According to HSE03, AlGa2P2As (#156) has a theoretical energy band gap of 1.83 eV.
According to r²SCAN, the barium hafnium tin oxide Ba3HfSn2O9 (#65) has a ρ of 7.557 g cm⁻³, a mean NN distance of 2.238 Å, an a of 5.854 Å, a unit cell dimension b of 17.56 Å, a c of 4.155 Å and a ⟨d⟩ from the Sn site to its 6 NNs of 2.072 Å.
According to rev-vdW-DF2, Si5C3 (#8) has a density of states N(E) averaged over approximately E_F ± 0.2 eV of 0.107 states/eV per atom.
According to GGA-PBEsol, tetragonal PbTiO3 (P4mm) (+1.6% biaxial strain in the (110) plane, other dimensions held) has a mean NN distance of 1.992 Å, a minimum distance from O to its nearest neighbors of 1.751 Å and a d_max from O to its first coordination shell of 1.987 Å.
At the PET-MAD-S 1.6 (machine-learned potential) level, Mg4GeSiO8 (#156) (under uniaxial strain of +1.6% in the [0001] direction, other dimensions fixed) shows a strain-induced change in total energy of 2.852 meV per atom and a σ_uniaxial (tensile > 0) of 5.291 GPa.
According to r²SCAN, IrCo2PdSi8 (P4/mmm) has a density of states N(E) averaged over approximately E_F ± 0.4 eV of 0.268 states/eV per atom.
According to GGA-PBEsol, 4H-Cu (P63/mmc) has a ρ of 9.298 g cm⁻³, a mean NN distance of 2.514 Å, an a of 2.514 Å, a c of 8.293 Å and a ⟨d⟩ from the Cu site to its 12 NNs of 2.522 Å. Experimentally, Cu (fcc, Fm-3m) has a density of 8.92 g/cm³ (298 K).
According to PET-OMat-S (machine-learned potential), LaPrZn6Si4 (P6/mmm) (-2.4% biaxial strain in the (0001) plane) has a strain-induced change in total energy of 8.154 meV per atom and an average in-plane stress (tensile positive) of -2.873 GPa.
At the GGA-PBE level, Zr2HfGeO8 (#82) (biaxial ε_∥ = +0.5%, (001) plane) shows a theoretical E_g (direct) of 4.299 eV.
At the rSCAN level, a nanosheet of Ga2Te2ClI (remark: doubtful) shows a CBM depth below vacuum of 4.31 eV.
At the GGA-PBEsol level, the barium iron tin oxide BaFeSn2O6 (#123) shows a density of states N(E) averaged over approximately E_F ± 0.2 eV of 0.375 states/eV per atom, a spin polarisation near the Fermi level of -99.29 % and a largest on-site spin moment of 3.640 Bohr magnetons.
According to r2SCAN+rVV10, Nb3TaAs2Sb2 (#8) (remark: doubtful: it includes the strain energy of another functional's geometry) has an enthalpy of formation of -0.47 eV/atom.
At the GGA-PBE level, the lanthanum ruthenium gallium oxide La2RuGaO6 (#87) shows a magnetic moment per atom of 0.10 μB/atom.
At the LDA level, the yttrium ruthenium manganese oxide Y2RuMnO6 (#225) (remark: doubtful) shows a density of states N(E) averaged over approximately E_F ± 0.2 eV of 0.304 states/eV per atom.
According to GGA-PBE, AuCu3-type Ga3Lu has a frequency of the lowest Γ-point optical mode (negative values denote imaginary frequencies) of 92.00 1/cm.
At the GGA-PBEsol level, the indium nitride InN (biaxial ε_∥ = +0.8%, (0001) plane) (remark: doubtful: the gap is so narrow that the bands may be crossed or inverted) shows a theoretical E_g (direct) of 0.020 eV. In experiments on unstrained InN (wurtzite, P63mc), the band gap is 0.69 eV (0 K).
At the PET-OMAD-S (machine-learned potential) level, Cd3PBi (#25) (remark: without LO-TO splitting) shows a top zone-centre optical mode of 227 1/cm.
According to GGA-PBE, the nickel boride Ni5B (#139) has a magnetic moment per atom of 0.20 μB/atom.
According to HSE06@PBE, the aluminum gallium nitride AlGa3N4 (#156) (-2.25% [11-20] uniaxial strain) has a theoretical E_g (direct) of 3.594 eV. In the lab, AlGa3N4 (alloy, P63mc) shows a band gap of 3.95 eV (film, 106 nm, 300 K, spectroscopic ellipsometry).
At the GGA-PBE level, AlTi4CN4 (#160) shows a ρ of 4.971 g cm⁻³, a mean NN distance of 2.111 Å, an a of 3.003 Å, a c of 36.76 Å and a ⟨d⟩ from the Al site to its 6 NNs of 2.111 Å.
At the revTPSS level, the tantalum tungsten nitride Ta5WN6 (#25) shows a density of states N(E) averaged over approximately E_F ± 0.4 eV of 0.202 states/eV per atom.
At the PBE0@PBE level, wurtzite MgTe (#186) (biaxial ε_∥ = +1%, (0001) plane) shows a theoretical E_g (direct) of 3.701 eV. As measured, unstrained MgTe (β, wurtzite, P63mc) has a band gap of 3.49 eV (direct).
According to GGA-PBEsol, PbLi2PAs (#99) has an enthalpy of formation of -0.09 eV/atom.
At the GGA-PBE level, MgZnO2 (P3m1) (P3m1 order with 17% unlike pairs) shows an enthalpy of formation of -2.05 eV/atom.